| Formula | Symmetry | System | Functional | Result | lab value |
|---|---|---|---|---|---|
| orthorhombic RbOH (rubidium hydroxide) | Ima2 | - | r²SCAN | volume per atom 14.9 Å³ per atom | - |
| tetragonal Cr$_2$ClF$_5$ | I4$_1$md | - | r²SCAN+U | largest altermagnetic band splitting 0.27 eV; average altermagnetic spin splitting 0.050 eV; altermagnetic (AM) stabilisation energy ΔE = min(E$_{non}$-AM) − min(E$_{AM}$) 9.6 meV per magnetic atom | - |
| trigonal EuMg$_2$Bi$_2$ | P-3m1 | - | r²SCAN | compression modulus 38 GPa | - |
| monoclinic Fe$_2$O(PO$_4$) | C2/c | - | PBE+U | calculated band gap E$_g$ 0.67 eV | - |
| rhombohedral LuOCl (lutetium oxychloride) | R-3m | - | r²SCAN+rVV10 | enthalpy of formation -3.45 eV/atom | formation enthalpy -976.9 kJ/mol (powder, average of published experimental values) |
| tetragonal Zr$_2$Sb | I4/mmm | - | r²SCAN | volume per atom 22.7 Å³ per atom | - |
| orthorhombic Ag$_5$Au$_3$Hg$_4$P$_8$ | Pmm2 | - | r²SCAN+rVV10 | volume per atom 21.1 Å³ per atom | - |
| hexagonal Na$_3$ZrCl$_6$F | P6$_3$mc | - | r²SCAN | enthalpy of formation -2.25 eV/atom | - |
| orthorhombic BaTeSe | Ima2 | - | r²SCAN | ρ 5.36 g cm⁻³; ΔE vs. competing phases 72 meV/atom; cohesive energy 3.80 eV/atom | - |
| tetragonal LuTaO$_4$ (lutetium tantalate) | I4$_1$/a | - | r²SCAN | calculated E$_g$^dir 4.98 eV | - |
| Tl2SnTeBr2 | P3m1 | - | r²SCAN | magnetic moment per atom 0.00 Bohr magnetons per atom | - |
| Sc5Mn3Fe2Ni20 | C2 | - | r²SCAN | maximum atomic magnetic moment μ$_{max}$ 4.02 μB; saturation magnetic polarisation J$_s$ 0.80 T; magnitude of the spin polarization at the Fermi level 73 %; energy gain of the FM state over the most stable alternative spin configuration 70 meV per magnetic atom | - |
| cubic LiAlC | F-43m | - | r²SCAN | ρ 2.61 g cm⁻³; ΔE vs. competing phases -38 meV/atom; cohesive energy 4.46 eV/atom | - |
| cubic ZnW$_2$O$_4$ | Fd-3m | - | r²SCAN+U | ρ 9.80 g cm⁻³; ΔE vs. competing phases 195 meV/atom | - |
| cubic STO | - | - | r²SCAN | magnetic moment per atom 0.00 Bohr magnetons per atom | - |
| trigonal LiPbIrF$_6$ | P312 | - | r²SCAN | magnetic moment per atom 0.00 Bohr magnetons per atom | - |
| ScNiAs | F-43m | - | r²SCAN | calculated band gap E$_g$ 0.58 eV | - |
| rhombohedral V$_2$SbAsO$_6$ | R3 | - | r²SCAN | enthalpy of formation -2.01 eV/atom | - |
| tetragonal CaMn$_2$(OH)$_8$ | I4$_1$/a | - | r²SCAN+U+rVV10 | enthalpy of formation -1.60 eV/atom | - |
| orthorhombic Ca$_2$BiVO$_6$ | Cmc2$_1$ | - | r²SCAN+rVV10 | magnetic moment per atom 0.00 Bohr magnetons per atom | - |
| orthorhombic BaMnCrF$_7$ | Imma | - | GGA-PBE | maximum atomic magnetic moment μ$_{max}$ 3.84 μB; saturation magnetic polarisation J$_s$ 0.54 T; magnitude of the spin polarization at the Fermi level 100 %; energy gain of the FM state over the most stable alternative spin configuration 12.3 meV per magnetic atom | - |
| LiNbO3-type zinc metastannate | - | - | r²SCAN | ρ 6.86 g cm⁻³; ΔE vs. competing phases 32 meV/atom; cohesive energy 4.39 eV/atom | - |
| monoclinic BiAlO$_3$ | Cm | gap: HSE06, wavelength: 589, thickness: 500 | r²SCAN | calculated Kane parameter E$_p$ for the transition across the lowest direct bandgap 3.20 eV | - |
| BeZrN2 | P3m1 | - | GGA-PBE | volume per atom 10.7 Å³ per atom | - |